{"compound": "Ba3 O5 Sn1", "space_group": "P-43m, cubic", "system": "on the lattice of Ba3GeO5", "method": "LDA", "computed electronic band gap [eV]": 1.21}
{"compound": "Ti2Co3NiSiGe3", "space_group": "P1", "system": "+1% uniaxial strain along [100]", "method": "HSE06", "computed electronic band gap [eV]": 0.00}
{"compound": "Fe5 Sc4 Zr1", "space_group": "P4/mmm, tetragonal", "system": "at 2 GPa", "method": "r2SCAN", "computed electronic band gap [eV]": 0.00}
{"compound": "C1 Cr1 N4 V4", "space_group": "I4mm, tetragonal", "method": "PBEsol+DMFT", "computed electronic band gap [eV]": 0.00}
{"compound": "Mo1 Ni1 Ti2", "space_group": "P4/mmm, tetragonal", "system": "on the lattice of Ti2MoPd", "method": "HSE06", "computed electronic band gap [eV]": 0.00}
{"compound": "Cd1 Mg1 Te6 Zn4", "space_group": "P3m1, trigonal", "method": "GW (G₀W₀@r2SCAN)", "computed electronic band gap [eV]": 2.11}
{"compound": "Ge6SnTe8", "space_group": "R-3", "method": "HSE06", "computed electronic band gap [eV]": 0.24}
{"compound": "Sc3GaO6", "space_group": "R3", "method": "evGW0@r2SCAN", "computed electronic band gap [eV]": 7.09}
{"compound": "Ba6 Cu1 Mg1", "space_group": "I4/mmm, tetragonal", "method": "PBEsol", "computed electronic band gap [eV]": 0.00}
{"compound": "Au3Cu7", "space_group": "C2/m", "system": "+1.2% uniaxial strain along [100]", "method": "PBEsol", "computed electronic band gap [eV]": 0.00}
{"compound": "carbon bisulfide (CS2)", "space_group": "Pbcn, orthorhombic", "method": "rVV10", "computed electronic band gap [eV]": 2.51}
{"compound": "Cr1 Rb3 Te4", "space_group": "I-43m, cubic", "system": "-1.5% biaxial strain in the (001) plane, other dimensions held", "method": "SOGGA", "computed electronic band gap [eV]": 0.00}
{"compound": "Br1 I3 Na2", "space_group": "C2/m, monoclinic", "method": "HSE06", "computed electronic band gap [eV]": 2.50}
{"compound": "Al1 B3 N1 P3", "space_group": "Amm2, orthorhombic", "method": "HSE06", "computed electronic band gap [eV]": 1.15}
{"compound": "Mg1 O4 V2", "space_group": "R3m, rhombohedral", "method": "LDA", "remark": "not the ground state", "computed electronic band gap [eV]": 0.00}
{"compound": "N1 Te1", "space_group": "Cmcm, orthorhombic", "system": "started as P21/c", "method": "LDA (VWN)", "computed electronic band gap [eV]": 0.00}
{"compound": "Ca1 F5 Ga1", "space_group": "Immm, orthorhombic", "method": "HSE06", "computed electronic band gap [eV]": 8.40}
{"compound": "Hf2 O8 Si1 Ti1", "space_group": "Cmm2, orthorhombic", "system": "-1% biaxial strain in the (001) plane", "method": "GLLB-SC", "computed electronic band gap [eV]": 4.36}
{"compound": "urea (CH4N2O)", "space_group": "P-421m", "system": "at 3 GPa", "method": "HSE06+D3", "computed electronic band gap [eV]": 6.89, "measured": "CH4N2O (P-421m) at ambient pressure: optical gap 6.18 eV (optical data)"}
{"compound": "C1 Cu1 S2 Ta2", "space_group": "P3m1, trigonal", "method": "HSE06", "computed electronic band gap [eV]": 0.00}
{"compound": "Cu5 Pt1 Ti4", "space_group": "P3m1, trigonal", "method": "PBEsol+DMFT", "computed electronic band gap [eV]": 0.00}
{"compound": "P1 Se1 Sn1", "space_group": "Pnna, orthorhombic", "system": "-3% biaxial strain in the (001) plane, other dimensions held", "method": "rev-vdW-DF2", "computed electronic band gap [eV]": 0.89}
{"compound": "In2 Ni2 Pd1", "space_group": "P3m1, trigonal", "method": "HSE06", "computed electronic band gap [eV]": 0.00}
{"compound": "I1 O3 Rb1", "space_group": "R3m, rhombohedral", "system": "on the lattice of KO3I", "method": "r2SCAN", "remark": "doubtful", "computed electronic band gap [eV]": 2.83, "measured": "unstrained I1 O3 Rb1 (R3m): band gap 4.0 eV (powder)"}
{"compound": "Br6 La1 Na1 Pb1", "space_group": "P3, trigonal", "method": "HSE06", "computed electronic band gap [eV]": 4.31}
{"compound": "W2B", "space_group": "I4/mcm", "system": "+3.6% shear strain between [001] and [100]", "method": "HSE06", "computed electronic band gap [eV]": 0.00, "measured": "unstrained W2B (I4/mcm): band gap 0 eV (a metal, no gap)"}
{"compound": "Cu1 Mn1 Pd4", "space_group": "P-1, triclinic", "method": "PBEsol+DMFT", "computed electronic band gap [eV]": 0.00}
{"compound": "C2H6Zn", "space_group": "P21/c, monoclinic", "method": "DD-RSH-CAM", "computed electronic band gap [eV]": 7.16}
{"compound": "Cl10 K1 Li1 Sn4", "space_group": "I422, tetragonal", "method": "HSE06@PBE", "computed electronic band gap [eV]": 3.75}
{"compound": "Pb3 S1 Te4 Zn2", "space_group": "R3m, rhombohedral", "system": "at 1.5 GPa", "method": "HSE06", "computed electronic band gap [eV]": 0.30}
{"compound": "elemental sulfur (S)", "space_group": "Pnnm, orthorhombic", "system": "at 3 GPa", "method": "HSE06+D3(BJ)", "computed electronic band gap [eV]": 2.69, "measured": "S (native sulfur, Fddd) at ambient pressure: band gap 2.6 eV (approximate)"}
{"compound": "NbSe", "space_group": "P63/mmc", "system": "on the lattice of NbS", "method": "vdW-DF3-opt1", "computed electronic band gap [eV]": 0.00}